Within r2SCAN, ZnNi(CN)4 (space group P42/mmc) is found to have a static permittivity of 2.

Within r2SCAN+rVV10, K4GeSe4 (space group P-43n) is found to have a static permittivity of 6.

Within r2SCAN, Nb9O21(PO4) (space group C2) is found to have a static permittivity of 40.

Within r2SCAN, Rb2PbF6 (space group P-3m1) is found to have a static permittivity of 7.

Within r2SCAN, SnF2 (space group Ama2) is found to have a static permittivity of 12.

TaO2I (space group Cmcm) was studied in r2SCAN, where its static permittivity equals 85.

Within r2SCAN+rVV10, Tl2La2SnTe5 (space group Cm) is found to have a static permittivity of 27.

NiThS2 (space group P3m1) was studied in r2SCAN, where its static permittivity equals 22.

In experiments on Y3Sc2Ga3O12 (Ia-3d), the static permittivity is 12.94 (two-terminal capacitance). Within r2SCAN, Y3Sc2Ga3O12 (space group Ia-3d) is found to have a static permittivity of 15.

Within r2SCAN+D4, LiAl(CN2)2 (space group Pbcn) is found to have a static permittivity of 10.

Within r2SCAN+rVV10, BiSeCl (space group Pnma) is found to have a static permittivity of 34.

Within r2SCAN+rVV10, Ca(ClO2)2 (space group Ccce) is found to have a static permittivity of 6.

Within r2SCAN+rVV10, Cs2HgSe2 (space group Pbam) is found to have a static permittivity of 7.

Sr2ScAsO6 (space group I4/m) was studied in PBEsol, where its static permittivity equals 24.

Within r2SCAN+rVV10, RbF3 (space group R-3m) is found to have a static permittivity of 6.

Within r2SCAN, BeHfF6 (space group R-3) is found to have a static permittivity of 15.